Computed values

1. ZrS3 in Cmcm, #63, at 3 GPa: DFT-LDA mh* (harmonic average over directions) 1.663 m₀ [experiment: ZrS3 (P21/m) at ambient pressure: hole mass 0.49 m_e (along a, nano-ARPES)]